compound & symmetry & system & method & remark & ionization potential (IP) [eV] & lab value \\
\hline
Ca5Sn2As6 & Pbam & (100) surface, ending in half a plane of Ca over As, from the bulk band edges & HSE & - & 3.35 & - \\
nickel phosphorus trisulfide & C2/m, #12 & (011) face, terminated by S over S, NiP and S, from the bulk band edges & r2SCAN+rVV10 & - & 6.21 & NiPS3 (C2/m): ionisation energy = 6.2 eV (UV photoelectron spectroscopy) \\
huntite-type terbium iron borate & - & (11-23) face, terminated by O over 3 O, from the bulk band edges & HSE & 4f levels left out & 7.96 & - \\
AgPtGaO$_{4}$ & Imma, #74 & (101) face, terminated by Ga over Ag, from the bulk band edges & HSE & - & 5.87 & - \\
Ca$_{2}$SiSe$_{4}$ & Pnma, #62 & (100) face, terminated by Ca over 2 Se, from the bulk band edges & r2SCAN+rVV10 & - & 6.57 & - \\
Al$_{3}$O$_{3}$N & Pnma, #62 & (110) face, terminated by half a layer of Al over Al$_{2}$O$_{3}$N and Al, from the bulk band edges & r²SCAN & - & 5.67 & - \\
ZrGeO4 & I41/a & (101) surface, ending in O over Ge, O and O, from the bulk band edges & r²SCAN & - & 8.21 & - \\
Sr6MnIn(BO3)6 & P-1 & (1-12) surface, ending in O over O, 2 O, B and Sr, from the bulk band edges & HSE & - & 6.30 & - \\
chalcopyrite zinc silicon arsenide & - & (101) face, terminated by half a layer of As over Zn, from the bulk band edges & HSE & - & 5.01 & - \\
LaInTeO$_{6}$ & P-31c, #163 & (10-12) face, terminated by O over 2 O, from the bulk band edges & HSE & - & 8.11 & - \\
ordered Mg$_{0.25}$Cd$_{0.5}$Zn$_{0.25}$Te & I-4, #82 & (110) face, terminated by CdZnTe$_{2}$ over Te, from the bulk band edges & r2SCAN+rVV10 & - & 5.73 & - \\
yttrium orthosilicate & P2$_{1}$/c, #14 & (010) face, terminated by O over Y$_{2}$O$_{2}$, from the bulk band edges & r²SCAN & - & 6.83 & - \\
In$_{2}$F$_{3}$ & C2/m, #12 & (110) face, terminated by F over In, from the bulk band edges & HSE & - & 5.12 & - \\
ordered Ge$_{0.1875}$Si$_{0.8125}$ & P1, #1 & (1-23) face, terminated by Ge$_{2}$Si$_{6}$ over GeSi$_{7}$, from the bulk band edges & HSE & - & 5.22 & - \\
mullite-type Bi$_{2}$Ga$_{4}$O$_{9}$ & - & (010) face, terminated by Bi (out of BiGa) over 2 O, Ga (out of BiGa), O, O, Ga$_{2}$O, O, O, BiGa, 2 O, 2 O, BiGa and O, from the bulk band edges & r²SCAN & - & 6.24 & - \\
Ba$_{2}$SrMoO$_{6}$ & C2/m, #12 & (11-1) face, terminated by O over 2 Ba, from the bulk band edges & HSE & - & 4.95 & - \\